[PET-OMat-S (machine-learned potential)] PVO4 (#65), (001) biaxial strain, ε = -1.2%: volume per atom = 9 Å³ per atom [experiment: unstrained PVO4 (Cmcm): volume = 10.65 Å³/atom (diffraction)]
[PBE] beta-trilithium nitride, (10-10) biaxial strain, ε = +1.5%: calculated minimum direct energy gap = 2.212 eV
[PBE] L10 PtNi: min. optical phonon freq. at Γ (imag. as negative) = 171.0 1/cm
[rev-vdW-DF2] nickel thiogallate (#12), +1% uniaxial deformation along [010]: maximum local spin moment = 1.069 μB, strain-induced change in total energy = 0.547 meV per atom, uniaxial stress σ (positive in tension) = 1.010 GPa
[PBE] Bi2Co2BaO (#123), (001) biaxial strain, ε∥ = -2.25%, ε⊥ = 0: mean nearest-neighbour distance = 2.489 angstrom, minimum first-shell distance around Co = 1.874 angstrom, maximum first-shell Co–neighbour separation r_max = 1.874 angstrom
[HSE06@PBE] ZnSn2CdO4 (#99): calculated bandgap = 1.4 eV
[PET-OMat-S (machine-learned potential)] MoHf2N3 (#71) (remark: without LO-TO splitting): highest optical phonon frequency at Γ = 520 1/cm
[r2SCAN+D3(BJ)-ATM] tantalum(IV) oxide (#194): density of states within about 0.2 eV of the Fermi energy = 0.850 states/eV per atom